crystal & symmetry & system & method & volume per atom [Å³/atom] & lab value \\
\hline
As2 Ca1 O8 Pt1 & #12 & -1% (001) biaxial strain & HSE06 & 13.0 & - \\
uzonite (tetraarsenic pentasulfide) & - & pressurized to 1 GPa & HSE06+D3(BJ) & 22.5 & As4S5 (P21/m) at ambient pressure: volume 25.16 Å³/atom (diffraction) \\
thortveitite-type Sc2Ge2O7 & C2/m & +0.75% biaxial strain in the (100) plane & MACE-MPA-0+D3(BJ) (machine-learned potential) & 12.7 & - \\
silver aluminate (AgAlO₂) & #194 & - & r2SCAN & 11.0 & volume 11.09 Å³/atom (diffraction) \\
Al6 Cu2 Pt3 Rh1 & #107 & +1% (001) biaxial strain & r²SCAN+D3(BJ) & 13.6 & - \\
coesite (silica) & - & - & r2SCAN & 11.5 & volume 11.38 Å³/atom (diffraction) \\
2H-tungsten diselenide & - & +3% (0001) biaxial strain & optB88-vdW & 22.5 & unstrained WSe2 (P63/mmc): volume 20.26 Å³/atom (diffraction) \\
yttrium oxyselenide (Y₂O₂Se) & #164 & +2.4% (0001) biaxial strain & r2SCAN & 17.8 & - \\
As1 Ni1 Y1 & #187 & - & r2SCAN & 18.2 & - \\
VMoF6 & R-3 & +0.75% uniaxial strain along [11-20] & HSE06 & 14.1 & - \\
B4 Nb3 & #71 & - & HSE12s & 10.3 & volume 10.97 Å³/atom (diffraction) \\
PtTe2 & P-3m1 & - & r²SCAN+D3(BJ) & 24.8 & volume 24.43 Å³/atom (diffraction) \\
MgPb2SnS4 & P2/m & - & PET-OMat-S (machine-learned potential) & 24.3 & - \\
wurtzite InN & P63mc & +1.5% uniaxial strain along [1-100] & PBEsol+D3 & 15.7 & unstrained InN (P63mc): volume 15.39 Å³/atom (diffraction) \\
CaScPt2 & Amm2 & - & SevenNet-l3i5 (machine-learned potential) & 21.0 & - \\
Ag1 Be1 Na1 Se4 Si1 & #82 & - & TM & 22.2 & - \\